With TPSS, we obtain for AgPbS<sub>4</sub>SnY in #10 (remark: doubtful: it includes the strain energy of another functional's geometry) a formation energy per atom of -0.89 eV atom⁻¹.
Calculations on CuSi<sub>3</sub>Y in #10 with HSE06 (remark: doubtful: it includes the strain energy of another functional's geometry) yield a formation energy per atom of -0.45 eV atom⁻¹.
With r2SCAN+SOC, we obtain for AuPSr in #119 (remark: doubtful: it includes the strain energy of another functional's geometry) a formation energy per atom of -0.97 eV atom⁻¹.
Calculations on AlLa<sub>2</sub>Pt in #160 with PBEsol yield a formation energy per atom of -0.71 eV atom⁻¹.
With PBEsol, we obtain for GeO<sub>8</sub>SiSn<sub>2</sub> in #5 a formation energy per atom of -1.82 eV atom⁻¹.
With r2SCAN+SOC, we obtain for Mg8LaSb6 in R-3 (remark: doubtful: it includes the strain energy of another functional's geometry) a formation energy per atom of -0.60 eV atom⁻¹.
With r2SCAN, we obtain for InPd<sub>2</sub>Pt in #123 a formation energy per atom of -0.46 eV atom⁻¹.
Calculations on Al<sub>2</sub>InNP<sub>2</sub> in #119 with r2SCAN+SOC yield a formation energy per atom of -0.59 eV atom⁻¹.
Calculations on Ti7Sn4 in R-3m with r2SCAN+D3(BJ)-ATM yield a formation energy per atom of -0.38 eV atom⁻¹.
With r2SCAN, we obtain for AgCu<sub>3</sub>S<sub>8</sub>Sn<sub>2</sub>Zn<sub>2</sub> in #1 a formation energy per atom of -0.52 eV atom⁻¹.
Calculations on Ce<sub>4</sub>F<sub>4</sub>SeTe<sub>3</sub> in #107 with PBEsol yield a formation energy per atom of -2.52 eV atom⁻¹.
With PBEsol, we obtain for AgCuSr in #187 a formation energy per atom of -0.11 eV atom⁻¹.
Calculations on Br<sub>6</sub>CsPbTl in #149 with PBEsol+D3(BJ) (remark: doubtful: it includes the strain energy of another functional's geometry) yield a formation energy per atom of -1.21 eV atom⁻¹.
With rVV10, we obtain for Au<sub>2</sub>Nb<sub>2</sub>Rh in #71 (remark: doubtful: it includes the strain energy of another functional's geometry) a formation energy per atom of -0.18 eV atom⁻¹.
Calculations on Ba3SnN in P63/mmc with PBEsol yield a formation energy per atom of -0.66 eV atom⁻¹.
With PBEsol, we obtain for Ti4Mo3 in R-3m a formation energy per atom of -0.06 eV atom⁻¹.
Calculations on Mn3Co5 in Pmm2 with PBEsol (remark: doubtful) yield a formation energy per atom of -0.01 eV atom⁻¹.
Calculations on KO<sub>2</sub>Sc in #194 with LDA (remark: doubtful: it includes the strain energy of another functional's geometry) yield a formation energy per atom of -3.11 eV atom⁻¹.
With WC, we obtain for AlN<sub>7</sub>Sc<sub>6</sub> in #139 (remark: doubtful: it includes the strain energy of another functional's geometry) a formation energy per atom of -2.19 eV atom⁻¹.
With PET-OMat-S (machine-learned potential), we obtain for MnGeS4 in C2/m (remark: doubtful: it includes the strain energy of another functional's geometry) a formation energy per atom of -0.40 eV atom⁻¹.
Calculations on CaNi<sub>2</sub>Sb<sub>2</sub>Zr in #160 with PBEsol yield a formation energy per atom of -0.76 eV atom⁻¹.
With TM, we obtain for Ga<sub>7</sub>Te<sub>10</sub> in #155 (remark: doubtful: it includes the strain energy of another functional's geometry) a formation energy per atom of -0.31 eV atom⁻¹. When it is measured, the formation enthalpy is -958 kJ/mol (relying on a tabulated enthalpy of Ga₂Te₃, at 298 K, by the electromotive force method).
Calculations on Co<sub>2</sub>Cu<sub>5</sub> in #139 with r2SCAN yield a formation energy per atom of 0.04 eV atom⁻¹.
With HSE06, we obtain for RuRh2Ga3 in P-3m1 a formation energy per atom of -0.83 eV atom⁻¹.